Computed values

When ZrSi2O6 (space group C222, orthorhombic) is calculated with PBE0@PBE, the calculated band gap is 7.55 eV. We ran optB88-vdW on Hf5S7Se3 (space group P3m1, trigonal) and found that its calculated band gap is 0.24 eV. We ran GW (G₀W₀@PBE) on 1T-SnSSe and found that its calculated band gap is 1.36 eV. In the lab, SnSSe (alloy, P-3m1) shows a band gap of 1.59 eV (nanostructure, diffuse reflectance). When MnCoNi2 (space group Pmmm, orthorhombic) (+1% uniaxial strain along [001]) is calculated with r2SCAN meta-GGA, the calculated band gap is 0.00 eV. When GaAl2As3 (space group P3m1, trigonal) (-1.2% biaxial strain in the (0001) plane) is calculated with HSE06 hybrid DFT, the calculated band gap is 1.99 eV. When TlGaSTe (space group Fmmm, orthorhombic) is calculated with optB88-vdW, the calculated band gap is 0.00 eV. When Mg3Zn5S7Se (space group P3m1) is calculated with HSE06@PBE, the calculated band gap is 2.84 eV. When Pb2ZrHfO6 (space group P4/mmm, tetragonal) is calculated with GLLB-SC, the calculated band gap is 4.66 eV.